First-principles data

HSE06 gives trigonal Al<sub>5</sub>MoO<sub>9</sub> (P-3) a calculated band gap of 3.19 eV.
r2SCAN gives Li3Zn2Be8B3O16 (P-4) a calculated band gap of 5.96 eV.
r2SCAN predicts that Ba2TiSnO6 (Fm-3m) has a calculated band gap of 3.41 eV.
HSE06 gives monoclinic Li<sub>2</sub>HfO<sub>3</sub> (C2/c) a calculated band gap of 6.02 eV.
HSE06 gives BiGaGe7O18 (P42nm) a calculated band gap of 2.01 eV.
DD-r2SCANH with spin-orbit coupling gives triclinic YBiHf<sub>2</sub>O<sub>8</sub> (P1) a calculated band gap of 3.66 eV.
r2SCAN gives cubic Ca<sub>8</sub>TeS<sub>7</sub> (Fm-3m) a calculated band gap of 2.50 eV.
r2SCAN gives orthorhombic TiNi<sub>9</sub>Ge<sub>2</sub> (Cmmm) a calculated band gap of 0.00 eV.
r2SCAN gives hexagonal Nb<sub>2</sub>GaN (P6<sub>3</sub>/mmc) a calculated band gap of 0.00 eV.
r2SCAN gives LaMg2Si2 (P4/mmm) a calculated band gap of 0.00 eV.
PBEsol predicts that tetragonal W<sub>2</sub>Mo<sub>2</sub>Re (I4/mmm) has a calculated band gap of 0.00 eV.
QSGW gives CsK2YNb2O8 (P-3) a calculated band gap of 8.55 eV.
r2SCAN predicts that orthorhombic InAlN<sub>2</sub> (Pna2<sub>1</sub>) has a calculated band gap of 2.04 eV. In experiments on Al0.5In0.5N (alloy, wurtzite, P63mc), the optical gap is 2.56 eV (film, sputtered on sapphire, degenerate n-type 10^20-10^21 cm-3, Burstein-Moss shifted).
HSE06 gives PbZn8Sn3O16 (P2) a calculated band gap of 2.77 eV.
HSE06 predicts that orthorhombic MgSiN<sub>2</sub> has a calculated band gap of 5.56 eV. As measured, it has a band gap of 5.6 eV (X-ray emission and absorption).
r2SCAN gives TiMoB4 (P6/mmm) a calculated band gap of 0.00 eV.
r2SCAN+rVV10 gives TlGa3O6 (Pna21) a calculated band gap of 1.70 eV.
PBEsol predicts that Sc2Ti2V3Mo5B8C4 (Amm2) has a calculated band gap of 0.00 eV.
r2SCAN gives orthorhombic HfNiSi (Pnma) a calculated band gap of 0.00 eV.
HSE06 predicts that orthorhombic KBeAs (Pnma) has a calculated band gap of 2.29 eV.
r2SCAN gives tetragonal Be<sub>5</sub>Zn<sub>7</sub>P<sub>8</sub> (P-4m2) a calculated band gap of 1.00 eV.
HSE06 gives monoclinic PbSn<sub>3</sub>O<sub>8</sub> (P2/m) a calculated band gap of 1.89 eV.
r2SCAN+rVV10 predicts that tetragonal Tl<sub>5</sub>Cd<sub>8</sub>Te<sub>5</sub>F<sub>11</sub> (P-4m2) has a calculated band gap of 1.51 eV.
r2SCAN gives rhombohedral MgV<sub>3</sub>Si<sub>2</sub>O<sub>8</sub> (R-3m) a calculated band gap of 1.82 eV.
HSE06 predicts that rutile SnO<sub>2</sub> has a calculated band gap of 2.84 eV. Experimentally, it has a band gap of 3.5 eV (approximate).
HSE06 gives triclinic InGa<sub>3</sub>O<sub>6</sub> (P-1) a calculated band gap of 3.76 eV. When In0.5Ga1.5O3 (alloy, monoclinic beta-Ga2O3 type (dominant), C2/m) is measured, the band gap is 4.55 eV (film).
BEEF-vdW predicts that cubic MgZr<sub>3</sub>N (Pm-3m) has a calculated band gap of 0.00 eV.
DD-r2SCANH with spin-orbit coupling gives monoclinic Zn<sub>8</sub>TeSe<sub>2</sub>S<sub>5</sub> (C2) a calculated band gap of 3.14 eV.
r2SCAN gives rhombohedral Ta<sub>3</sub>C<sub>2</sub> (R-3m) a calculated band gap of 0.00 eV.
r2SCAN+rVV10 gives triclinic In<sub>4</sub>BrF<sub>3</sub> (P1) a calculated band gap of 0.78 eV.
HSE06 predicts that orthorhombic SrHfO<sub>3</sub> (Pnma) has a calculated band gap of 5.85 eV. As measured, SrHfO3 (Pnma) has a band gap of 6.1 eV (film, spectroscopic ellipsometry).
HSE06 predicts that tetragonal MgV<sub>3</sub>O<sub>4</sub> (P-4m2) has a calculated band gap of 2.77 eV.